DFT results

* η-Sn4Au (Ccce, no. 68), biaxially strained by +1.6% in the (001) plane: r2SCAN+D3(BJ) DOS near E_F (about ±0.2 eV) 0.424 states/eV per atom, energy relative to the unstrained structure 3.883 meV atom⁻¹, mean in-plane stress (negative in compression) 1.530 GPa
* ThCa2Te2S2 (Cmmm, no. 65): SevenNet-0 (machine-learned potential) compression modulus 33 GPa
* Cu2Si (Fm-3m, no. 225): HISS frequency of the lowest Γ-point optical mode (negative values denote imaginary frequencies) 155.9 cm-1
* AlGa2Ti (I-4m2, no. 119): HSE06 computed bandgap energy 0.00 eV
* CdCu2SiS2Te2 (Fmm2, no. 42): GGA-PBEsol cell volume per atom 22.7 Å³ per atom
* Hf2SnGeO8 (Cmm2): HSE06 computed bandgap energy 4.36 eV
* AuNa5O2Te (P4/mmm, no. 123): GGA-PBEsol orientationally averaged refractive index in the long-wavelength limit 1.972
* In4BiSb3 (I4mm), at 2 GPa: r²SCAN (remark: without LO-TO splitting) highest phonon wavenumber at q = 0 (without LO–TO splitting) 158 cm-1
* NiCa4 (Pm-3m, no. 221): GGA-PBEsol electron-phonon resistivity at 300 K 11.5 micro-ohm cm
* Cu2Sc2Sr3O5Se2 (I4/mmm, no. 139): HSE06 computed direct band gap 2.782 eV; vs measured: band gap = 2.9 eV
* SnInCu2Ag2 (I4mm, no. 107): HSE06 frequency of the lowest Γ-point optical mode (negative values denote imaginary frequencies) 56.36 cm-1
* Al2Hf4CN (P-3m1, no. 164): r²SCAN cell volume per atom 16.1 Å³ per atom
* TlLa2O4F (C2/m, no. 12): SevenNet-0 (machine-learned potential) compression modulus 99 GPa
* AlBiO3 (C2/m), +1% biaxial strain in the (001) plane: GW (G0W0@r2SCAN) computed bandgap energy 4.14 eV
* AlNiSrGe2 (I4mm, no. 107): AM05 cell volume per atom 18.8 Å³ per atom
* Cd2Cu2Ba3As4 (P-3m1, no. 164): r²SCAN compression modulus 54 GPa
* cubic perovskite NbCaO3 (Pm-3m, no. 221): MACE-MPA-0 (machine-learned potential) frequency of the lowest Γ-point optical mode (negative values denote imaginary frequencies) -137.8 cm-1
* Si3C (R-3m, no. 166): r²SCAN (remark: without LO-TO splitting) highest phonon wavenumber at q = 0 (without LO–TO splitting) 767 cm-1
* Cd2Au2YMg (P-3m1, no. 164), biaxially strained by +1% in the (0001) plane: MS-PBEl cell volume per atom 21.4 Å³ per atom
* ZrTi4C4 (I4/m, no. 87): OFR2 formation energy -0.97 eV per atom
* ordered Cd0.5Zn0.5S (P-4m2, no. 115), [001] axis strained uniaxially by +0.8%: HSE06 computed direct band gap 2.351 eV
* Al5As3O3 (Pmm2, no. 25): HSE06 compression modulus 81 GPa
* AlB2-type vanadium diboride, [0001] axis strained uniaxially by +3%: LDA DOS near E_F (about ±0.2 eV) 0.428 states/eV per atom, Fermi velocity averaged over the Fermi surface 4.767 10⁵ m/s, energy relative to the unstrained structure 9.846 meV atom⁻¹, applied uniaxial stress (σ > 0 for tension) 13.93 GPa
* MgCd2BeS4 (Pm): GGA-PBEsol (remark: without LO-TO splitting) highest phonon wavenumber at q = 0 (without LO–TO splitting) 528 cm-1
* AlZnRh2 (Fm-3m, no. 225), [001] axis strained uniaxially by +1%: r²SCAN cell volume per atom 13.3 Å³ per atom
* Ni5Pt (P-6m2, no. 187): MS-B86bl (remark: doubtful: the cell isn't fully relaxed) DOS near E_F (about ±0.2 eV) 1.143 states/eV per atom, spin polarization near E_F -69.85 %, largest single-site spin moment (m_max) 0.851 Bohr magnetons
* Ta2Sn (P63/mmc), on the lattice of Ta2Al: HSE06 DOS near E_F (about ±0.2 eV) 0.559 states/eV per atom
* Co2LaSiGe (I4mm, no. 107): mBEEF DOS near E_F (about ±0.2 eV) 0.537 states/eV per atom
* Rb3CsH4Se4 (P1, no. 1), [100] axis strained uniaxially by -1%: HSE06 computed direct band gap 3.637 eV
* Hg4CdS3Te2 (Cm, no. 8): Stillinger-Weber (force field) Debye temperature from elastic constants 177.6 K
* marcasite-type ruthenium dinitride: GGA-PBEsol formation energy 0.17 eV per atom
* AuAgIr2Y4C2 (I4/mmm, no. 139): TPSS (remark: doubtful: it includes the strain energy of another functional's geometry) formation energy -0.65 eV per atom